First-principles data

Formula & Symmetry & lab value & Theory & Remark & Result \\
\hline
CoNb2O6 & Pbcn & - & PBE+D3 & D3 may have made this false; of the electrons alone, at long wavelengths & RI 2.82; birefringence Δn 0.290 \\
BaHo2ZnO5 & Pnma & - & HSE06 & - & enthalpy of formation -3.01 eV/atom \\
kagome CsTi3Bi5 & - & - & r²SCAN+D4 & - & elastic constant C33 23.4 GPa; elastic constant C44 11.0 GPa; elastic constant C66 24.4 GPa \\
AuBe5-type ZrNi5 & F-43m & - & LDA & - & spin moment at the Zr site 0.00 μB; spin moment at the Ni site 0.00 μB \\
CsCl-type CsI & Pm-3m & zone-centre LO phonon = 85 cm⁻¹ (CsCl type, infrared reflectivity oscillator fit) & r²SCAN0 & - & highest vibrational frequency at Γ including longitudinal-transverse optical splitting 86.1 cm^-1; νLO(Γ) 86.1 cm^-1 \\
calcite-type MgCO3 & - & static permittivity = 8.1 (291 K, at 200 kHz) & r²SCAN0 & - & static k value 6.3 \\
YAG (Y3Al5O12) & Ia-3d & highest zone-centre phonon = 857 cm⁻¹ (garnet, powder, 300 K, Raman spectroscopy) & r²SCAN+D4 & without LO-TO splitting & ω_max(Γ) 874 cm^-1 \\
smithsonite (ZnCO3) & R-3c & volume = 9.39 Å³/atom (diffraction) & HSE06 & - & mean atomic volume 9.5 A^3/atom \\
zero-dimensional perovskite Cs4PbBr6 & R-3c & - & r²SCAN+rVV10, harmonic & - & highest vibrational frequency at Γ including longitudinal-transverse optical splitting 131 cm^-1 \\
Pb5(PO4)3Cl & P63/m & - & PBEsol & - & optical permittivity ε_opt 4.49 \\
Sr4V2O4(Se2O5)(SeO3)4 & Fdd2 & band gap = 2.66 eV (powder, UV-vis diffuse reflectance) & PBE & - & theoretical lowest direct bandgap 2.68 eV \\
tausonite (SrTiO3) & - & - & PBE0 & - & highest vibrational frequency at Γ including longitudinal-transverse optical splitting 786 cm^-1 \\